When Zr4CrN5 (space group R-3m) (+1.2% uniaxial strain along [0001]) is calculated with PET-OMat-S (machine-learned potential), the volume is 11.5 Å3/atom. When Ge6Se5Te (space group C2/m) is calculated with PET-MAD-S 1.6 (machine-learned potential), the volume is 23.7 Å3/atom. We ran PET-OMAD-S (machine-learned potential) on V2Ti3Si4 (space group P21/c) and found that its volume is 14.1 Å3/atom. When MoNi9As2 (space group P4/mmm) ((110) biaxial strain, ε = +1.2%) is calculated with SevenNet-l3i5 (machine-learned potential), the volume is 11.6 Å3/atom. When CoCu3Al6 (space group P3m1) is calculated with HSEsol, the volume is 14.0 Å3/atom. When BaSrAgBi (space group F-43m) is calculated with HSE06, the volume is 35.3 Å3/atom. We ran vdW-DF-cx on CaSn2ZnO4 (space group Imm2) (remark: doubtful: it relaxed to a cell whose proportions differ from the given one's by over 8%) and found that its volume is 16.4 Å3/atom. When C9H5N (space group P-1) (at 1 GPa) is calculated with r²SCAN+D4, the volume is 10.1 Å3/atom. Measurements on C9H5N (P-1) at ambient pressure find a volume of 11.57 Å³/atom (173 K, diffraction). When ordered InSb0.6As0.4 (space group C2) is calculated with SG4, the volume is 31.8 Å3/atom. When Ti4IrNi3 (space group R-3m) ((0001) biaxial strain, ε = -0.8%) is calculated with HSE06, the volume is 13.7 Å3/atom. We ran PBEsol on CuSb (space group P21/m) and found that its volume is 18.2 Å3/atom. When La2OSeF2 (space group R-3m) (at 16 GPa) is calculated with PBEsol, the volume is 15.9 Å3/atom. When NpH2 (space group Fm-3m) ((001) biaxial strain, ε = +2.4%) is calculated with PBEsol (remark: not the ground state), the volume is 11.4 Å3/atom. We ran PBEsol on MgNb2Pt9 (space group P4/mmm) and found that its volume is 15.3 Å3/atom. When K2Cu2STe (space group Amm2) is calculated with SCAN, the volume is 30.9 Å3/atom. When Bi4Sb2Se9 (space group Cm) is calculated with GFN1-xTB (tight binding), the volume is 25.7 Å3/atom. We ran PBEsol on SbPSe (space group P4/nmm) and found that its volume is 21.6 Å3/atom. We ran PET-OMat-S (machine-learned potential) on La2W2C3 (space group C2/m) and found that its volume is 16.6 Å3/atom. When Ir2Rh4Al3Sn3 (space group Pmmm) is calculated with HSE06, the volume is 15.0 Å3/atom. When wurtzite-stannite Cu2HgGeS4 (space group Pmn21) is calculated with r²SCAN, the volume is 19.9 Å3/atom. In the lab, Cu2HgGeS4 (I-42m) shows a volume of 19.84 Å³/atom (diffraction). When Ga8TeSe4S3 (space group P3m1) is calculated with rev-vdW-DF2, the volume is 24.4 Å3/atom. When K2HgSiTe4 (space group I-42m) is calculated with SevenNet-0 (machine-learned potential), the volume is 35.0 Å3/atom. We ran PBEsol+D3(BJ) on SrClI (space group C2/m) and found that its volume is 33.6 Å3/atom. We ran r²SCAN+D3(BJ) on C4OS5 (space group Pc) (8 GPa) and found that its volume is 13.9 Å3/atom. Experiment gives C4OS5 (Pc) at ambient pressure a volume of 18.66 Å³/atom (294 K, diffraction).